Computed values

We ran r2SCAN+D3(BJ) on SnF4 (space group I4/mmm) (+1.6% biaxial strain in the (001) plane) and found that its energy relative to the unstrained structure is 5.083 meV/atom and its direction-averaged in-plane stress σip (positive for tension) is 4.671 GPa. When Hf2SrBaO6 (space group P4/mmm, tetragonal) is calculated with r2SCAN, the calculated band gap Eg is 4.25 eV. When MnFeCo (space group Fmm2) is calculated with MACE-MPA-0 (machine-learned potential), the ΔHf is 0.02 eV per atom. We ran PBEsol on Sn2Cs2Cl3Br3 (space group P-4m2, tetragonal) (remark: doubtful: it includes the strain energy of another functional's geometry) and found that its ΔHf is -1.40 eV per atom. When Co4GeSi3 (space group R3, rhombohedral) (at 4 GPa) is calculated with r2SCAN, the atomic volume is 10.7 A^3/atom. Measurements on unstrained SiC (6-layer polytype, P63mc) find a volume of 10.36 Å³/atom (diffraction). When 6H-SiC (space group P63mc) (-0.5% uniaxial strain along [11-20]) is calculated with GFN1-xTB (tight binding), the atomic volume is 11.3 A^3/atom. When In4PAs2Sb (space group R3m, rhombohedral) (+1% biaxial strain in the (0001) plane) is calculated with LDA, the atomic volume is 28.8 A^3/atom. Measurements on unstrained BaTiO3 (Pm-3m) find a volume of 13.14 Å³/atom (298 K, diffraction). When cubic perovskite barium metatitanate (-1.6% biaxial strain in the (001) plane) is calculated with PBEsol, the atomic volume is 12.3 A^3/atom. We ran PBEsol on Ni4ZrSrP4 (space group C2/m, monoclinic) (-0.5% biaxial strain in the (100) plane) and found that its maximum distance from Sr to its first-shell neighbors is 3.055 Å and its (100) out-of-plane strain is 0.423 %. We ran LAK on VTi4CN4 (space group R3m, rhombohedral) (remark: doubtful: it includes the strain energy of another functional's geometry) and found that its ΔHf is -1.50 eV per atom. We ran PBE on AlAgPtNi (space group P4mm, tetragonal) (remark: without LO-TO splitting) and found that its maximum zone-center phonon frequency (no LO-TO splitting) is 290 cm⁻¹. We ran HSE03 on HfTiSi2O8 (space group Immm) and found that its calculated band gap Eg is 2.70 eV.